DFT results

1. Rb2MnFeC6N6 [Fm-3m]: PBEsol elastic stiffness coefficient c44 4.19 GPa, highest spin moment of any atom 0.801 μ_B, Poisson's ratio (Hill) 0.361
2. rhombohedral Ir₂Co₅ [R3̄m], +2.25% equibiaxial strain in (0001): PBEsol calculated bandgap energy 0.00 eV
3. Co2SiGe [Cm], +0.8% uniaxial strain along [001]: MACE-MPA-0 (machine-learned potential) volume 12.6 A^3/atom
4. Pb2BO3Br [P321]: HSE06 calculated bandgap energy 4.31 eV [experiment: band gap 3.33 eV (UV absorption edge)]